{"formula": "monoclinic InSb2S4Cl", "sg": "C2/m", "xc": "PBEsol", "lattice constant a [Å]": 19.836, "length of lattice vector c [Å]": 11.417, "unit-cell angle β [°]": 118.96, "experiment": "a = 19.877, b = 3.852, c = 11.484 Å (293 K, X-ray diffraction, on the paper's own axes)"}
{"formula": "orthorhombic TlHgCl3 (thallium mercury chloride)", "sg": "Pnma", "xc": "revPBE", "remark": "it relaxed far from the starting structure", "lattice constant a [Å]": 11.251, "b lattice parameter [Å]": 4.831, "length of lattice vector c [Å]": 16.041, "experiment": "a = 9.16, b = 4.355, c = 14.04 Å (powder X-ray diffraction, on the paper's own axes)"}